Simulation summary

Compound	Symmetry	observed	Method	Result
C15 CaNi2	-	-	r²SCAN	interband ε_2 at 3 eV 10; interband ε_2 at 5 eV 6.4
tetragonal CdZn3Se4	P-4m2	-	r2SCAN+rVV10	energy separation ΔE to the next valence band 0.00 eV
monoclinic RbBeI3	C2/m	-	r2SCAN+rVV10	E_f -1.1 eV atom⁻¹
monoclinic Y6InP2Se3	C2/m	-	r²SCAN	Y-4d N(E_F) per eV per Y atom 0.44; In-5s N(E_F) per eV per In atom 0.005; In-5p N(E_F) per eV per In atom 0.40; P-3p N(E_F) per eV per P atom 0.056; Se-4p N(E_F) per eV per Se atom 0.068
LiPaVO5	C2/c	-	r²SCAN	E_f -3.0 eV atom⁻¹
monoclinic Na2Ga2TeSe3	C2	-	r2SCAN+rVV10	E_f -0.9 eV atom⁻¹
YSc3O6	Ia-3	-	GW (G0W0@r2SCAN)	calculated band gap 6.2 eV
monoclinic Ca2YScS4	P2/m	-	r²SCAN	average Bader charge of Ca 1.44 e; average Bader charge of Y 1.83 e; average Bader charge of Sc 1.68 e; average Bader charge of S -1.59 e
monoclinic BaCaTiF7	P21/c	-	r2SCAN+U shifted to the HSE06 gap	long-wavelength limit of the optical refractive index n_∞ 1.52; electronic dielectric constant 2.32; real part of the complex refractive index at 589 nm 1.53; Δn (long-wavelength limit) 0.025; birefringence (λ = 589 nm) 0.026; Abbe value 79
monoclinic ThVO4F	C2/m	-	r²SCAN	effective hole mass along a direction tilted 7° from the normal to the a–b plane 2.3 m_0; hole effective mass m_h* at 7° from [100] 4.2 m_0; hole eff. mass (b direction) 17 m_0
rhombohedral Ca2PtAl3	R-3m	-	r²SCAN	average Bader charge of Ca 1.30 e; average Bader charge of Pt -2.76 e; average Bader charge of Al 0.05 e
monoclinic Mg8Rh2Au	C2/m	-	r²SCAN	NN Mg–Rh separation 2.65 Å; NN Mg–Au separation 2.78 Å
monoclinic CsEuAsS3	P21/c	volume = 27.98 Å³/atom (100 K, diffraction)	r2SCAN+rVV10	volume 28 A^3/atom
tetragonal In12Bi3Sb	P4/mmm	-	r2SCAN+rVV10	CIELAB lightness L* 92; colour parameter a* 2; CIE 1976 b* coordinate 1; chroma in the CIE L*a*b* colour space 2
orthorhombic Sr3Au6Sn5	Pmmn	-	r²SCAN	average volume of strontium atoms by Bader partitioning 19.1 Å^3; average volume of gold atoms by Bader partitioning 26.6 Å^3; average volume of tin atoms by Bader partitioning 24.7 Å^3
LiSeH	Ama2	-	r²SCAN	convex hull distance ΔE_hull 0.0 meV per atom; E_coh 2.89 eV atom⁻¹; crystal density 2.62 g/cm³